DFT results

Within MACE-MPA-0 (machine-learned potential), iron nickel telluride (FeNiTe2) (P-3m1) is found to have a ΔH_f of -0.06 eV per atom.
Within PBEsol, the (100) surface plane of strontium palladium germanide (SrPd2Ge2) (I4/mmm) (6.5-Å-thick slab) is found to have a work function φ of 3.70 eV.
Within PBEsol, the (001) surface of RhSn (P213) (5.1 Å film) (remark: doubtful: it includes the strain energy of another functional's geometry) is found to have a surface energy γ of 1.19 J m-2.
A neutral F_i center in nickel oxide (NiO) (R-3m) (28-atom supercell) was studied in PBEsol, where its largest host-atom relaxation distance equals 1.062 Å.
Within PBEsol, Zr4CN (Cmmm) (remark: without LO-TO splitting) is found to have a top zone-centre optical mode of 595 cm-1.
Mn2Au5 (C2/m) was studied in PET-OMat-S (machine-learned potential), where its volume equals 17.0 Å3/atom. Experiment gives Mn2Au5 (C2/m) a volume of 16.67 Å³/atom (diffraction).
The (111) surface of K2S (Fm-3m) (12.7 Å film) was studied in LDA, where its EA equals 1.45 eV.
A Br_S center (next to 6 Mg) in Cd4Mg2S3Se3 (P-3m1) (sublattice concentration 1/9) was studied in PBE (remark: doubtful), where its substitution energy E_sub equals -0.25 eV.
A Ni_Cu center in θ-CuGa2 (sublattice concentration 1/8) was studied in PBE (remark: doubtful: it includes the strain energy of another functional's geometry), where its substitution energy E_sub equals -0.65 eV.
Within RPBE, the (0001) surface of Li3Ag (P63/mmc) (4.6 Å film) is found to have a DOS within ~0.2 eV of E_F of 0.487 states/eV per atom.
Within AM05, Al3InP2As2 (Fmm2) (remark: doubtful: it includes the strain energy of another functional's geometry) is found to have a ΔH_f of -0.39 eV per atom.
Within PBEsol, a (010)-oriented BaSrF2I2 surface (P21/m) (9.1-Å-thick slab) is found to have a mean nearest-neighbour distance of 2.667 Å, an extent of the slab's atomic coordinates along the surface normal of 7.261 Å and a shortest interatomic distance d_min of 2.237 Å.